Computed values

With HSE06 hybrid DFT, we obtain for the point defect N(O) in orthorhombic YAuOSe (Cmme, #67) (on 1 of 8 sublattice sites) (remark: doubtful: it includes the strain energy of another functional's geometry) a substitutional energy of 5.02 eV.

Calculations on orthorhombic Al4NP2Sb (Pmm2, #25) with r2SCAN meta-GGA yield an a-axis lattice constant of 3.795 angstrom, a lattice parameter b of 3.822 angstrom, a c-axis lattice parameter of 10.53 angstrom, a mass density of 3.325 g/cm^3, a mean nearest-neighbour distance of 2.264 angstrom and a Sb–neighbour distance averaged over the 4 closest atoms of 2.572 angstrom.

Calculations on a (110)-oriented surface of tetragonal CaSn2S3 (I4/mmm, #139) (8.6 Å thin film) with optB88-vdW yield a conduction band minimum below the vacuum level of 3.39 eV.

With HSE06+D3(BJ), we obtain for the point defect V(Mo)^{0} in trigonal W2MoS5Te (P3m1, #156) (supercell of 36 atoms) (remark: doubtful) a net spin magnetisation per cell of 1.996 Bohr magnetons.

Calculations on a (001)-oriented surface of tetragonal CoCu8 (I4/mmm, #139) (7.1 Å thin film) with HSE06 hybrid DFT yield a density of states within about 0.2 eV of the Fermi energy of 0.276 states/eV per atom, a DOS spin polarization near EF of 2.88 % and a largest single-site spin moment (m_max) of 1.984 Bohr magnetons.

With HSE12s, we obtain for the point defect Ti(Mo) (next to 8 Mo and 4 Ru) in monoclinic Mo5Ru8Co (Cm, #8) (on 1 of 15 sublattice sites) a density of states within about 0.4 eV of the Fermi energy of 0.768 states/eV per atom.

With DFT-LDA, we obtain for orthorhombic ordered Rb0.5Li0.5Br (Immm, #71) a volume of 28.6 Å3/atom. In experiments on Rb0.5Li0.5Br (Cmcm), the volume is 31.56 Å³/atom (diffraction).

Calculations on the point defect Ga(Pt)^{0} in trigonal Mg3Pt2PdGa3 (P31m, #157) (27-atom supercell, referenced to the pure elements) with OFR2 (remark: doubtful: it includes the strain energy of another functional's geometry) yield a formation energy of 1.60 eV.

Calculations on a film with its surfaces parallel to the (010) planes of BeZnTe2 (film thickness ca. 8 Å, Miller–Bravais indices {11-20} in the underlying hexagonal lattice) with HISS yield a calculated minimum direct energy gap of 3.489 eV.

With r2SCAN meta-GGA, we obtain for tetragonal Ba2AuTe2F2 (P-4m2, #115) an a-axis lattice constant of 4.629 angstrom and a c-axis lattice parameter of 8.733 angstrom.

Calculations on a (100)-oriented surface of tetragonal BaAu2SnSb (I-4m2, #119) (4.7 Å thin film) with r2SCAN+D3(BJ)-ATM yield a density of states within about 0.2 eV of the Fermi energy of 0.548 states/eV per atom.

Calculations on triclinic Rb2Cd2OSeS (P-1, #2) with DFT (PBEsol) yield a volume of 25.7 Å3/atom.

Calculations on a free-standing 2D crystal of monoclinic PtInF6 (C2/m, #12) (1-layer slab) with r2SCAN+rVV10 yield an E_f of -1.88 eV/atom.

With r2SCAN+rVV10, we obtain for Al substituting for Fe (site 2 of 3) in Fe5Pt4Ni7 (Pmmm) (10% Al) a density of states within about 0.4 eV of the Fermi energy of 0.610 states/eV per atom, a DOS spin polarization near EF of -59.15 %, a net spin magnetisation per cell of 42.37 Bohr magnetons and a largest single-site spin moment (m_max) of 3.365 Bohr magnetons.

Calculations on a free-standing 2D crystal of monoclinic Sr2SnI6 (C2/m, #12) (2L) with DFT-LDA yield a conduction band minimum below the vacuum level of 3.92 eV.

Calculations on a (101)-oriented surface of tetragonal Zn2GeTe4 (I-42m, #121) (5.3 Å thin film) with WC yield a VBM depth below vacuum of 5.16 eV.